Simulation summary

compound, symmetry, system, method, theoretical band gap [eV], expt.
aluminum arsenide (AlAs), -, "(110)-oriented surface, film 22.3 angstroms in thickness", HSE06, 1.69, "bulk AlAs (zincblende, F-43m): band gap = 2.15 eV (300 K, indirect, excitonic gap, photoluminescence)"
tetragonal aluminum arsenate (AlAsO₄), "I-4, #82", -, PBE+D3, 4.24, -
wurtzite ZnTe, P63mc, "(11-20) surface, 8.6 Å film", BLYP, 2.37, "ZnTe (P63mc): optical gap = 3.13 eV (nanostructure, 1.5 nm, (11-20) face, UV-Vis absorption)"
gallium nitride (GaN), -, "(10-10)-oriented surface, film 8.3 angstroms in thickness", PBE0@PBE, 3.57, bulk GaN (P63mc): band gap = 3.39 eV (bulk)